Computed values

Calculations on C15 GdFe$_2$ in Fd-3m, No. 227 with PBE+D3 yield a volume of 15 Å³ per atom.

When AlOCl (Pmmn) is measured, a = 3.61, b = 3.62, c = 7.67 Å (diffraction, on the paper's own axes). With PBE+D3, we obtain for orthorhombic aluminum oxychloride in Pmmn, No. 59 a lattice constant a of 3.151 Å, a lattice constant b of 3.637 Å and a lattice constant c of 7.856 Å.

Calculations on InCl3 in C2/m with PET-MAD (a learned potential that was trained on r²SCAN), at its own relaxed structure and not DFT's yield a volume of 28 Å³ per atom.

With HSE06+D3, we obtain for rhombohedral KAl$_3$(SO$_4$)$_2$(OH)$_6$ in R-3m, No. 166 an isotropic shear modulus of 57.1 GPa, an isotropic Young's modulus of 135 GPa, an isotropic Poisson's ratio of 0.179, an elastic constant C11 of 202 GPa, an elastic constant C12 of 51.4 GPa and an elastic constant C13 of 28.9 GPa.

Experiment gives TlPbI3 (Cmcm) a = 4.622, b = 14.871, c = 11.814 Å (295 K, powder X-ray diffraction, on the paper's own axes). Calculations on orthorhombic thallium lead iodide in Cmcm, No. 63 with PBEsol yield a lattice constant a of 4.568 Å, a lattice constant b of 14.866 Å and a lattice constant c of 11.667 Å.

Calculations on cubic pyrochlore Cd$_2$Re$_2$O$_7$ with RPBE (remark: in its own antiferromagnetic order) yield a net moment of 0.0 μB per atom.

Calculations on PrScO3 in Pnma with revTPSS yield an energy of formation of -3.5 eV per atom.

When Ca3Cr2Si3O12 (Ia-3d) is measured, the volume is 10.79 Å³/atom (diffraction). Calculations on cubic Ca$_3$Cr$_2$Si$_3$O$_{12}$ in Ia-3d, No. 230 with PBE+U yield a volume of 11 Å³ per atom.